{"formula": "C8H5ClN4", "sg": "P-1", "case": "+1% biaxial strain in the (001) plane", "expt.": "unstrained C8H5ClN4 (P-1): volume 11.48 Å³/atom (187 K, diffraction)", "xc": "rVV10", "mean atomic volume [A^3/atom]": 11.1}
{"formula": "YNi4InAl2", "sg": "R-3m", "xc": "PBEsol", "remark": "without LO-TO splitting", "highest optical phonon frequency at Γ [1/cm]": 360}
{"formula": "BeZn₃S₄", "sg": "#215", "xc": "PET-MAD-S 1.6 (machine-learned potential)", "formation energy [eV atom⁻¹]": -1.07}
{"formula": "Ba₂TeSe₂", "sg": "#139", "xc": "PBEsol", "formation energy [eV atom⁻¹]": -1.60}
{"formula": "NaLiNb₂Se₄", "sg": "#164", "xc": "PET-OMat-S (machine-learned potential)", "formation energy [eV atom⁻¹]": -1.06}
{"formula": "Ge6SSe4Te", "sg": "Cm", "case": "at 4.5 GPa", "xc": "r2SCAN", "theoretical lowest direct bandgap [eV]": 0.254}
{"formula": "LaSH", "sg": "P-6m2", "case": "at 6 GPa", "xc": "PBEsol", "harmonic mean of the directional hole effective masses [mₑ]": 0.389}
{"formula": "CrB3", "sg": "R-3m", "case": "on the lattice of MoB3", "xc": "r2SCAN", "average nearest-neighbor distance [Å]": 1.869, "mean distance d_avg of the 12 nearest atoms from the Cr site [Å]": 2.332}
{"formula": "WS₂", "sg": "#187", "expt.": "WS2 (R3m): volume 17.74 Å³/atom (diffraction)", "xc": "r²SCAN+D3(BJ)", "mean atomic volume [A^3/atom]": 18.5}
{"formula": "Lu₄CSeS", "sg": "#74", "xc": "PBEsol", "density of states within about 0.4 eV of the Fermi energy [states/eV per atom]": 0.475}
{"formula": "TeSe2", "sg": "P-3m1", "xc": "r²SCAN+D3(BJ)", "theoretical lowest direct bandgap [eV]": 0.150}
{"formula": "RbAg₃Cl₆", "sg": "#65", "xc": "PET-MAD-S 1.6 (machine-learned potential)", "mean atomic volume [A^3/atom]": 26.8}
{"formula": "PN₂F₅", "sg": "#71", "xc": "rev-vdW-DF2", "remark": "doubtful: two programs disagree under rev-vdW-DF2", "mean atomic volume [A^3/atom]": 14.5}
{"formula": "InPS2", "sg": "R-3m", "xc": "r2SCAN", "formation energy [eV atom⁻¹]": -0.03}
{"formula": "KCoO₂", "sg": "#166", "xc": "LDA", "remark": "doubtful", "harmonic mean of the directional hole effective masses [mₑ]": 5.696}
{"formula": "Ta₄Nb₂C₃", "sg": "#156", "xc": "HSE06", "remark": "without LO-TO splitting", "highest optical phonon frequency at Γ [1/cm]": 672}
{"formula": "ZrW₂C₃", "sg": "#71", "xc": "r2SCAN", "formation energy [eV atom⁻¹]": -0.23}
{"formula": "Cs₃KAg₂P₂", "sg": "#6", "xc": "PBEsol", "mean atomic volume [A^3/atom]": 32.0}
{"formula": "Hf2VS2Se4", "sg": "P-3m1", "case": "+1.6% uniaxial strain along [0001], other dimensions held", "xc": "HSE06+D3(BJ)", "remark": "doubtful", "theoretical VBM–CBM gap [eV]": 0.50}
{"formula": "Ca3In3Si2TaO14", "sg": "P321", "xc": "HSE06", "formation energy [eV atom⁻¹]": -2.63}
{"formula": "Ti₃IrPdIn₃", "sg": "#174", "xc": "SevenNet-l3i5 (machine-learned potential)", "lowest zone-center optical phonon frequency (negative if imaginary) [1/cm]": 49.85}
{"formula": "Nb5MoPt4", "sg": "P4/mmm", "xc": "HSE06", "theoretical VBM–CBM gap [eV]": 0.00}
{"formula": "Fe₄PtPd₂Ni₃", "sg": "#99", "xc": "LDA", "net spin moment [μ_B/atom]": 1.33}
{"formula": "K₂MnS₂", "sg": "#72", "case": "-0.75% uniaxial deformation along [100]", "expt.": "unstrained K2MnS2 (orthorhombic K2MnS2 type, Ibam): ordered moment 2.279 μB (single crystal, for Mn, 4 K, single-crystal neutron diffraction)", "xc": "PBEsol", "harmonic mean of the directional hole effective masses [mₑ]": 0.959, "maximum site-projected spin moment [μ_B]": 4.057, "strain energy per atom [meV atom⁻¹]": 0.162, "σ_uniaxial (tensile > 0) [GPa]": -0.172}
{"formula": "SnCu₃O₄", "sg": "#7", "xc": "PBEsol", "mean atomic volume [A^3/atom]": 12.1}
{"formula": "C₃H₆N₁₀O₃", "sg": "#1", "case": "P = 2 GPa", "xc": "DD-r²SCANH", "theoretical lowest direct bandgap [eV]": 3.549}
{"formula": "Sn₂TiTe₂Se₄", "sg": "#12", "case": "-3% equibiaxial strain in (001), other strain components zero", "xc": "PBEsol+DMFT", "theoretical VBM–CBM gap [eV]": 0.00}
{"formula": "KLaTi₂O₆", "sg": "#225", "xc": "LDA+U", "mean atomic volume [A^3/atom]": 11.5}
{"formula": "HfSi₂O₆", "sg": "#5", "case": "keeping the TiSi₂O₆ lattice", "xc": "PBE0", "theoretical VBM–CBM gap [eV]": 7.87}
{"formula": "BaLa2Ir", "sg": "R-3m", "case": "+1% biaxial strain in the (0001) plane", "xc": "r2SCAN", "density of states within about 0.2 eV of the Fermi energy [states/eV per atom]": 0.867, "strain energy per atom [meV atom⁻¹]": 1.482, "direction-averaged in-plane stress σip (positive for tension) [GPa]": 0.603}
{"formula": "MnAl12", "sg": "Im-3", "case": "at 10 GPa", "xc": "LDA", "density of states within about 0.4 eV of the Fermi energy [states/eV per atom]": 0.260}
{"formula": "Ba₄PdCuZn₂", "sg": "#187", "xc": "r²SCAN+D3(BJ)", "bulk modulus B0 [GPa]": 17}